GGA-PBEsol gives Ga6P2AsSb3 (P3m1) a lattice parameter along the a axis of 4.115 Å and a lattice parameter c of 20.17 Å.
PBE+D3(BJ) predicts that SrH4O3 (Pmc21) has a lattice parameter along the a axis of 3.675 Å, a cell parameter along the b axis of 6.131 Å, a lattice parameter c of 6.628 Å, a theoretical density of 3.106 g/cm3, an average nearest-neighbor distance of 1.196 Å and an average layer-to-layer distance of 6.131 Å.
GGA-PBEsol gives NbTiSi4 (F222) a lattice parameter along the a axis of 4.778 Å, a cell parameter along the b axis of 8.246 Å, a lattice parameter c of 8.584 Å, a theoretical density of 4.971 g/cm3, an average nearest-neighbor distance of 2.535 Å and a smallest interatomic separation of 2.519 Å.
GGA-PBEsol gives P substituting for Ge in diamond-cubic Ge (Fd-3m) (1 in 32) a lattice parameter along the a axis of 5.688 Å, a ⟨d⟩ from the doped site to its 4 NNs of 2.428 Å and a relative change in mean atomic volume of 0.019 %.
Experiment gives HfCs2Cl6 (Fm-3m) a = 10.299 Å (12 K, powder X-ray diffraction) and a density of 3.9 g/cm³ (single crystal). GGA-PBEsol gives vacancy-ordered double perovskite HfCs2Cl6 a lattice parameter along the a axis of 10.30 Å, a theoretical density of 3.991 g/cm3, an average nearest-neighbor distance of 2.713 Å and a smallest interatomic separation of 2.446 Å.
r2SCAN+D3(BJ) predicts that As substituting for Se in HfSSe (P-6m2) (1 in 8) has a lattice parameter along the a axis of 3.619 Å, a lattice parameter c of 12.54 Å, a ⟨d⟩ from the doped site to its 3 NNs of 2.580 Å and a relative change in mean atomic volume of 0.706 %.
r²SCAN predicts that Al substituting for Mg in MgGa3 (P63/mmc) (1 in 6) has a lattice parameter along the a axis of 5.828 Å, a ⟨d⟩ from the doped site to its 12 NNs of 2.902 Å and a relative change in mean atomic volume of -0.336 %.
GGA-PBEsol predicts that Ba2AlTaO6 (Fm-3m) has a lattice parameter along the a axis of 7.966 Å, a theoretical density of 7.603 g/cm3, an average nearest-neighbor distance of 2.146 Å and an average nearest-neighbor distance around Ba (CN = 12) of 2.816 Å.
GGA-PBEsol predicts that Br substituting for S in FeIn2S4 (I41/amd) (1 in 16) has a lattice parameter along the a axis of 7.459 Å, a lattice parameter c of 10.56 Å, a mean dopant–nearest-neighbour distance of 2.450 Å and a relative change in mean atomic volume of 1.480 %.
In experiments on InAs (F-43m), a = 6.07 Å (zincblende, 298 K). GGA-PBEsol predicts that InAs has a lattice parameter along the a axis of 6.088 Å.
GGA-PBEsol gives Sn substituting for Bi in rhombohedral BiFeO3 (R3c) (1 in 6) a lattice parameter along the a axis of 5.504 Å, a lattice parameter c of 13.73 Å, a ⟨d⟩ from the doped site to its 6 NNs of 2.142 Å and a relative change in mean atomic volume of -0.817 %.
GGA-PBEsol predicts that Zn2CdSe3 (P63mc) has a lattice parameter along the a axis of 4.071 Å and a lattice parameter c of 20.23 Å.